| compound | symmetry | theory | volume [Å³/atom] | expt. |
|---|---|---|---|---|
| C15 HfMo₂ | - | vdW-DF3-opt2 | 17.7 | volume = 17.90 Å³/atom (diffraction) |
| orthorhombic LaGaO3 | Pnma | PBEsol, at 300 K with vibrations, on the crystal relaxed again in that | 11.9 | volume = 11.78 Å³/atom (diffraction) |
| rock-salt KF | - | r²SCAN+D4 | 18.7 | volume = 19.11 Å³/atom (diffraction) |
| Ir3Ge7-type Mo₃Sb₇ | - | revPBE+D3 | 21.2 | - |
| D8₈ Mn₅Si₃ | - | optB88-vdW | 11.6 | volume = 12.44 Å³/atom (diffraction) |
| rhombohedral K₃B₆O₁₀Br | R3m, no. 160 | HSE06 | 13.2 | volume = 13.08 Å³/atom (293 K, diffraction) |
| Tl2CeP2S7 | P21/c | vdW-DF-cx | 24.5 | volume = 25.06 Å³/atom (175 K, diffraction) |
| tremolite Ca₂Mg₅Si₈O₂₂(OH)₂ | - | revPBE | 11.9 | volume = 11.04 Å³/atom (diffraction) |